First-principles data

V2Ru3Zn (P4/mmm); r2SCAN (remark: without LO-TO splitting); highest Γ-point phonon frequency: 322 cm^-1
B4 ZnO, under uniaxial strain of +1% in the [1-100] direction; PBEsol (remark: without LO-TO splitting); highest Γ-point phonon frequency: 527 cm^-1 [measured: ZnO (P63mc): highest zone-centre phonon 552 cm⁻¹ (the silent B1 mode, at 10 K, by inelastic neutron scattering, on a single crystal)]
Mo2ZrO8 (C2/m); HSE06+D3(BJ) (remark: without LO-TO splitting); highest Γ-point phonon frequency: 1044 cm^-1
Al2GaAs3 (R3); PBEsol (remark: without LO-TO splitting); highest Γ-point phonon frequency: 354 cm^-1